DFT results

At the vdW-DF2 level, B6PBi3Sb2 in P3m1 (+2.4% [1-100] uniaxial strain) shows a V/N of 20.2 Å3/atom.
At the MS0 level, lanthanum arsenide (LaAs) in Pm-3m shows a V/N of 25.9 Å3/atom. In the lab, LaAs (Fm-3m) shows a volume of 28.72 Å³/atom (diffraction).
According to PET-MAD-S 1.6 (machine-learned potential), Zr3Nb3Ir2 in Pmm2 has a V/N of 18.3 Å3/atom.
According to SCAN+rVV10, MnP-type PdSi in Pnma has a V/N of 14.5 Å3/atom. Experiment gives it a volume of 14.65 Å³/atom (diffraction).